Simulation summary

Within PET-OMat-S (machine-learned potential), rubidium barium cadmium selenide (Rb2BaCd2Se4) (space group C2/m, No. 12) (remark: without LO-TO splitting) is found to have a highest optical phonon frequency at Γ of 188 cm-1. Within hybrid DFT (HSE06), F2H4InLu (space group I4/mmm, No. 139) is found to have a computed minimum vertical band gap of 4.317 eV. When Mn23C6 (Cr23C6 type, Fm-3m) at ambient pressure is measured, a = 10.61 Å (X-ray diffraction). When Mn23C6 (Fm-3m) at ambient pressure is measured, the density is 7.53 g/cm³ (X-ray density). Within DFT-PBEsol, Mn23C6 (space group Fm-3m) (at 1.5 GPa) (remark: doubtful) is found to have a lattice parameter a of 10.23 Å, a density of 8.297 g/cc, a mean NN distance of 2.066 Å, a shortest center-to-vertex distance in the C coordination polyhedron of 2.023 Å, a maximum first-shell bond length around carbon of 2.041 Å and a volumetric strain of -0.491 %. Within r²SCAN+D3(BJ), Al6SSe3Te2 (space group P3m1, No. 156) is found to have a lowest zone-centre optic mode frequency (negative when imaginary) of 17.34 cm-1. RbKCl2F12 (space group R-3) (-2% biaxial strain in the (11-20) plane) was studied in DFT-PBEsol, where its computed band gap Eg equals 3.27 eV. Within DFT-PBEsol, Sr3Pb3N2Bi2 (space group P-3m1) (at 1 GPa) is found to have a volume per atom of 26.3 Å^3/atom. Within hybrid DFT (HSE06), CuGa2In2O8Zn (space group Pm, No. 6) is found to have a computed band gap Eg of 1.91 eV. Within AM05, the Ca-Pd-Al compound CaPdAl6 (space group P4/mmm, No. 123) is found to have an electronic density of states near the Fermi level (within about 0.2 eV) of 0.287 states/eV per atom. As3Ga8P4Sb (space group P3m1, No. 156) (uniaxial [11-20] strain of -1%) was studied in hybrid DFT (HSE06), where its computed minimum vertical band gap equals 0.374 eV. Within CHGNet 0.3.0 (machine-learned potential), calcium zinc oxide (CaZnO2) (space group P2_1/m, No. 11) (external pressure of 2 GPa) is found to have a volume per atom of 12.9 Å^3/atom. Experimentally, CO2 (Pa-3) at ambient pressure has a volume of 14.82 Å³/atom (150 K, diffraction). Within PET-OMat-S+D3(BJ) (machine-learned potential), CO2 (space group P42/mnm) (at 1.5 GPa) is found to have a volume per atom of 13.4 Å^3/atom. Within DFT-PBEsol, AlGa5N3P3 (space group P3m1, No. 156) (lattice fixed to that of Ga5AlN3As3) is found to have an electronic density of states near the Fermi level (within about 0.4 eV) of 0.084 states/eV per atom. Ta4InSnC2 (space group P-6m2) was studied in HSEsol (remark: without LO-TO splitting), where its highest optical phonon frequency at Γ equals 696 cm-1. Within PBEsol+DMFT, zirconium nickel arsenide (Zr2NiAs2) (space group P6_3/mmc, No. 194) is found to have a computed band gap Eg of 0.00 eV. Ge8Mg3O20Sr (space group Pm, No. 6) was studied in MACE-MPA-0 (machine-learned potential), where its volume per atom equals 10.9 Å^3/atom. La2YMn4Sn4 (space group Immm) (at 2 GPa) was studied in DFT (r2SCAN) (remark: not the ground state), where its volume per atom equals 23.4 Å^3/atom.